Simulation summary

LuB3O6 [Ibam, orthorhombic] was studied in DFT-r2SCAN, where its high-frequency relative permittivity equals 3.10, its lowest optical phonon frequency at Γ equals 58 1/cm and its highest zone-centre vibrational frequency including the LO shift equals 1557 1/cm. Within HSE06, on the structure from r²SCAN+U, TiCu2Gd2La2O10 [P2_1/c, monoclinic] is found to have a high-frequency relative permittivity of 4.88. BaZn3S4 [I-42m] was studied in DFT-r2SCAN, where its high-frequency relative permittivity equals 6.03, its lowest optical phonon frequency at Γ equals 74 1/cm and its highest zone-centre vibrational frequency including the LO shift equals 349 1/cm. Within DFT-r2SCAN, Pb3GeTe4 [I-43m] is found to have a high-frequency relative permittivity of 21.87. In the lab, CaTiO3 (Pnma) shows an electronic permittivity of 5.7 (single crystal, infrared reflectivity fit). Within r²SCANh, orthorhombic CaTiO3 [Pnma] is found to have a high-frequency relative permittivity of 5.23, a lowest optical phonon frequency at Γ of 4 1/cm and a highest zone-centre vibrational frequency including the LO shift of 832 1/cm. LiSrAsO4 [P31c] was studied in DFT-r2SCAN, where its high-frequency relative permittivity equals 2.84, its lowest optical phonon frequency at Γ equals 72 1/cm, its highest zone-centre vibrational frequency including the LO shift equals 909 1/cm and its average polar-mode frequency ⟨ω⟩ equals 179 1/cm. Within DFT-r2SCAN, GaKTe2 [C2/c, monoclinic] is found to have a high-frequency relative permittivity of 5.72. Within PBE0, TmBO3 [P-62c, hexagonal] is found to have a high-frequency relative permittivity of 2.89, a lowest optical phonon frequency at Γ of 54 1/cm and a highest zone-centre vibrational frequency including the LO shift of 1415 1/cm. aragonite-type BaCO3 was studied in DFT-HSE06, where its high-frequency relative permittivity equals 2.59, its lowest optical phonon frequency at Γ equals 75 1/cm and its highest zone-centre vibrational frequency including the LO shift equals 1578 1/cm. Within PBE0, LuBO3 [P6_3/m, hexagonal] is found to have a high-frequency relative permittivity of 2.70, a lowest optical phonon frequency at Γ of 75 1/cm and a highest zone-centre vibrational frequency including the LO shift of 1429 1/cm. Within DFT-r2SCAN, PbGeTe2 [R3m, rhombohedral] is found to have a high-frequency relative permittivity of 30.64. Within r²SCANh, SrGa2As2O [Pmn21] is found to have a high-frequency relative permittivity of 7.34, a lowest optical phonon frequency at Γ of 52 1/cm and a highest zone-centre vibrational frequency including the LO shift of 615 1/cm.